First-principles data

With r²SCAN+D4, we obtain for C2As4O4Se3 in C2/c, #15 a theoretical energy band gap of 0.89 eV.

With HSE06 hybrid DFT, we obtain for Fe2AgSe2 in I4/mmm a theoretical energy band gap of 0.00 eV.

When GaAs0.2Sb0.8 (alloy, F-43m) is measured, the band gap is 0.68 eV (polycrystal, 300 K, optical). With HSE06 hybrid DFT, we obtain for Ga5AsSb4 in I-4 a theoretical energy band gap of 0.80 eV.

Calculations on CdZn5STe3Se2 in Pm, #6 (fixed MgZn5STe3Se2 cell) with r2SCAN meta-GGA yield a theoretical energy band gap of 1.26 eV.

With r2SCAN meta-GGA, we obtain for LiAuH2S2 in Pm, #6 a theoretical energy band gap of 1.06 eV.

Calculations on NaLi2AgI4 in I-4, #82 with HSEsol yield a theoretical energy band gap of 4.11 eV.

Calculations on Ba2CN2Cl2 in C2/m, #12 with HSE06 hybrid DFT yield a theoretical energy band gap of 5.31 eV.

Measurements on unstrained FeOCl (Pmmn) find a band gap of 1.9 eV. With B1WC, we obtain for FeOCl in P2/c (on the lattice of FeOBr) (remark: doubtful) a theoretical energy band gap of 2.29 eV.

Calculations on MgTiFe4 in F-43m, #216 (+1% uniaxial deformation along [111]) with r²SCAN+rVV10 (remark: doubtful) yield a theoretical energy band gap of 0.00 eV.

Calculations on C4H8N3O4P in P1, #1 (at a pressure of 4.5 GPa) with MN12-SX yield a theoretical energy band gap of 4.50 eV.

Calculations on BaRhCoSn2 in P4/nmm, #129 with HISS yield a theoretical energy band gap of 0.00 eV.

With PBEsol+DMFT, we obtain for MnPt2Co3 in C2/m, #12 a theoretical energy band gap of 0.00 eV.

Calculations on HfTi2Ga4 in Immm, #71 (at a pressure of 8 GPa) with HSE06 hybrid DFT yield a theoretical energy band gap of 0.00 eV.

Calculations on vacancy-ordered double perovskite rubidium chloroplatinate with r²SCAN+D3(BJ)-ATM yield a theoretical energy band gap of 2.08 eV.

Calculations on Ba8Cu3Au3Zn2 in P1, #1 with r²SCAN+SOC yield a theoretical energy band gap of 0.00 eV.

Calculations on LaCu2Ga2 in P4/nmm, #129 with HSE12 yield a theoretical energy band gap of 0.00 eV.

With HSE06 hybrid DFT, we obtain for Mn2Co3NiAu2N in Fmm2, #42 a theoretical energy band gap of 0.00 eV.

With SCAN+rVV10, we obtain for Hf3Mn2Pd in P4/mmm (+2% biaxial strain in the (110) plane, other dimensions held) a theoretical energy band gap of 0.00 eV.

With HSE06 hybrid DFT, we obtain for ordered PbS0.25Se0.5Te0.25 in Imma, #74 (ordered Imma structure with 46% unlike-atom pairs) a theoretical energy band gap of 0.59 eV.

Calculations on La4Zn2Ga in R-3m with HSE06 hybrid DFT yield a theoretical energy band gap of 0.00 eV.

Calculations on TiCoPtZn in F-43m, #216 (fixed TiCoNiZn cell) with HSE06 hybrid DFT yield a theoretical energy band gap of 0.00 eV.

With HSE06 hybrid DFT, we obtain for Au3Al5 in Pmmm, #47 a theoretical energy band gap of 0.00 eV.

Calculations on Li2Ti7Nb6O30 in P3 (-3% uniaxial strain along [1-100]) with SCAN+rVV10 yield a theoretical energy band gap of 2.97 eV.

With DFT (PBEsol), we obtain for TiMo2 in Fd-3m, #227 a theoretical energy band gap of 0.00 eV.

Calculations on Li2CdSiS2Se2 in Cc, #9 (biaxial ε∥ = -0.75%, (001) plane) with HSE06 hybrid DFT yield a theoretical energy band gap of 3.11 eV.

Calculations on LaCdPS in R-3m, #166 with HSE12 yield a theoretical energy band gap of 1.57 eV.

In the lab, unstrained FeSi (B20 cubic chiral, P213) shows a band gap of 0.06 eV (single crystal, electrical resistivity). With HSE06 hybrid DFT, we obtain for iron monosilicide in Pm-3m, #221 (-0.5% uniaxial deformation along [001]) a theoretical energy band gap of 0.00 eV.

Calculations on MnPt7 in I4/mmm (on the lattice of TiPt7) with v2-sregTM yield a theoretical energy band gap of 0.00 eV.

With vdW-DF-cx, we obtain for MnIr2Sn4 in R-3m, #166 (fixed MnIr2Al4 cell) a theoretical energy band gap of 0.00 eV.

With r2SCAN meta-GGA, we obtain for Sn2BiSbTe5 in P1, #1 a theoretical energy band gap of 0.00 eV.

With PBEsol+U, we obtain for Au2HgSiSTe3 in Cm (remark: doubtful: the gap is so narrow that the bands may be crossed or inverted) a theoretical energy band gap of 0.07 eV.

Calculations on CuGeP2 in Pmm2, #25 with DFT (PBEsol) yield a theoretical energy band gap of 0.00 eV.